Computed values

MnPt7 in Cmmm, biaxially strained by -1.5% in the (001) plane
functional: PBEsol
a-axis length: 5.397 Å
lattice parameter b: 10.91 Å
lattice parameter c: 3.968 Å
density: 20.19 g/cm^3
mean nearest-neighbour distance: 2.674 Å
smallest first-neighbour distance of platinum: 2.652 Å

Y3O2 in R-3m, on the lattice of Y3N2
functional: MACE-MPA-0 (machine-learned potential)
elastic constant C44: 43.23 GPa
isotropic Poisson ratio (VRH): 0.212
polycrystalline longitudinal sound velocity: 4.751 km/s
v_t (polycrystal): 2.872 km/s
elastic Debye temperature θ_D: 356.1 K

ordered AlP0.2Sb0.8 in R3m, biaxially strained by +1.5% in the (0001) plane
functional: PBEsol
strain-induced change in total energy: 4.444 meV per atom
⟨σ_∥⟩ (tension positive): 1.725 GPa

PNO in I212121
functional: r2SCAN-L
volume per atom: 12.3 Å3/atom

SrIr2P2 in I4/mmm, -3% uniaxial strain parallel to [110]
functional: HSE06
computed bandgap: 0.00 eV

C10H9NO2 in P21, at 1 gigapascals
functional: r2SCAN+D3(BJ)
remark: doubtful: two programs disagree under rVV10
lattice parameter b: 4.122 Å
volumetric change: -6.679 %

Mg2CoPN4 in I-42m
functional: vdW-DF-C09
remark: doubtful: it includes the strain energy of another functional's geometry
heat of formation: -0.74 eV/atom

TiW2CrN4 in P3m1, P3m1 atomic arrangement with 14% mixed pairs
functional: r2SCAN
electronic density of states near the Fermi level (within about 0.4 eV): 0.522 states/eV per atom
energy difference ΔE with respect to the P3m1 arrangement having 9% dissimilar-atom pairs: -42.29 meV per atom

KAlTe2 in Immm
functional: AM05
remark: doubtful: it includes the strain energy of another functional's geometry
heat of formation: -0.74 eV/atom

urea (CH4N2O)
functional: rVV10
CBM effective mass: 0.74 m_0

orthorhombic BaSi2 in Pnma
functional: r2SCAN+SOC
volume per atom: 29.5 Å3/atom
experiment: volume 29.03 Å³/atom (diffraction)

InSnCrCl6 in P3, +4.5% shear deformation between [1-100] and [11-20]
functional: r2SCAN+rVV10
directionally averaged hole effective mass (harmonic mean): 1.856 m_0
maximum spin magnetic moment on a single atom: 2.767 μB
strain-induced change in total energy: 2.416 meV per atom
shearing stress: 0.701 GPa